Zr2C [R-3m] | DFT-r2SCAN (remark: without LO-TO splitting) | highest Γ-point phonon frequency: 561 1/cm
lead tetrachloride [C2/c] | rVV10 (remark: without LO-TO splitting) | highest Γ-point phonon frequency: 307 1/cm
Ga3BP4 [P-4m2], under biaxial strain of +0.75% in the (001) plane | DFT-r2SCAN (remark: without LO-TO splitting) | highest Γ-point phonon frequency: 640 1/cm
Sr3AlO4F [I4/mcm] | DFT-r2SCAN (remark: without LO-TO splitting) | highest Γ-point phonon frequency: 747 1/cm
ZnMnP [P4/nmm] | DFT-r2SCAN (remark: without LO-TO splitting) | highest Γ-point phonon frequency: 372 1/cm
Mg3ZnO4 [Pmm2], under biaxial strain of +3% in the (001) plane | DFT-PBEsol (remark: without LO-TO splitting) | highest Γ-point phonon frequency: 542 1/cm
Pd4Au [Immm], under biaxial strain of +1.5% in the (010) plane, other dimensions fixed | DFT-r2SCAN (remark: without LO-TO splitting) | highest Γ-point phonon frequency: 183 1/cm
Zn2C [P6_3/mmc], lattice parameters set to Al2C values | HISS (remark: without LO-TO splitting) | highest Γ-point phonon frequency: 583 1/cm
InGa2Al3P6 [Pmm2] | PET-OMAD-S (machine-learned potential) (remark: without LO-TO splitting) | highest Γ-point phonon frequency: 440 1/cm
niobium pentoxide [C2/m], ε = +1.6% along [100], all other strain components zero | DFT-PBEsol (remark: without LO-TO splitting) | highest Γ-point phonon frequency: 935 1/cm; vs observed: unstrained Nb2O5 (N, C2/m): highest zone-centre phonon 995 cm⁻¹ (298 K)
TlScF6 [R-3], +1.2% [0001] uniaxial strain | DFT-PBEsol (remark: without LO-TO splitting) | highest Γ-point phonon frequency: 579 1/cm
wurtzite InP [P63mc], +1.5% shear strain between [11-20] and [0001] | DFT-HSE06 (remark: without LO-TO splitting) | highest Γ-point phonon frequency: 336 1/cm; vs observed: unstrained InP (zinc blende (B3), F-43m): highest zone-centre phonon 306.9 cm⁻¹ (confocal micro-Raman)
CuIn2AsSe2 [I-4m2], under biaxial strain of +3% in the (001) plane, other dimensions fixed | BEEF-vdW (remark: without LO-TO splitting) | highest Γ-point phonon frequency: 190 1/cm
ZrPdAgSn [F-43m] | HSE12s (remark: without LO-TO splitting) | highest Γ-point phonon frequency: 161 1/cm
hafnium silicate [Pnc2], lattice parameters set to SiGeO4 values | DFT-r2SCAN (remark: without LO-TO splitting) | highest Γ-point phonon frequency: 1124 1/cm; vs observed: unstrained HfSiO4 (I41/amd): highest zone-centre phonon 1018 cm⁻¹ (Raman spectroscopy)
SrN6 [Fddd], at 2.5 GPa | DFT-PBEsol (remark: without LO-TO splitting) | highest Γ-point phonon frequency: 2188 1/cm